Crystal & Space group & System & lab value & Functional & Remark & Volume [A^3/atom] \\
\hline
Rb2MnBr4 & I4/mmm & - & - & HSE06 & not the ground state & 35 \\
Ga$_3$AlPAs$_3$ & Pmm2, orthorhombic & +3% uniaxial strain along [100] & - & PBEsol & - & 22 \\
Cd$_3$ZnSeTe$_3$ & P3m1, trigonal & - & - & PBEsol & - & 31 \\
W$_3$Ir & Pm-3n, cubic & - & - & PBEsol & - & 15 \\
CdAs$_2$ & I4$_1$22, tetragonal & - & - & LDA & - & 24 \\
Cs$_2$NaFeF$_6$ & Fm-3m, cubic & - & volume 16.68 Å³/atom (diffraction) & PBEsol & - & 16 \\
orthorhombic-I ZrO2 & Pbca & -1.6% biaxial strain in the (001) plane & unstrained ZrO2 (P21/c): volume 11.88 Å³/atom (diffraction) & PET-OMAD-S (machine-learned potential) & - & 11 \\
Pb$_6$S$_2$SeTe$_3$ & C2/m, monoclinic & -0.75% biaxial strain in the (001) plane & - & r2SCAN & - & 31 \\